Simulation summary

delafossite LaCuO2 (R-3m); revTPSS (remark: without LO-TO splitting); highest zone-center phonon: 639 cm-1 [expt.: highest zone-centre phonon 652 cm⁻¹ (3-layer polytype, powder, Raman)]
rock-salt NaF; r²SCANh (remark: without LO-TO splitting); highest zone-center phonon: 264 cm-1 [expt.: highest zone-centre phonon 250.5 cm⁻¹]
hexagonal MgB2; r²SCAN-L (remark: without LO-TO splitting); highest zone-center phonon: 693 cm-1
Ta4AlC3 MAX phase; HSEsol (remark: without LO-TO splitting); highest zone-center phonon: 746 cm-1 [expt.: highest zone-centre phonon 685 cm⁻¹ (α, highest Raman-active mode, E1g, Raman spectroscopy)]